Simulation summary

Experimentally, unstrained CdTe (F-43m) has a highest zone-centre phonon of 141 cm⁻¹ (Raman scattering).
Q: What does Stillinger-Weber (force field) give for cinnabar cadmium(II) telluride (under biaxial strain of +2.4% in the (10-10) plane) (remark: without LO-TO splitting)?
A: The ω_max(Γ) is 140 cm-1.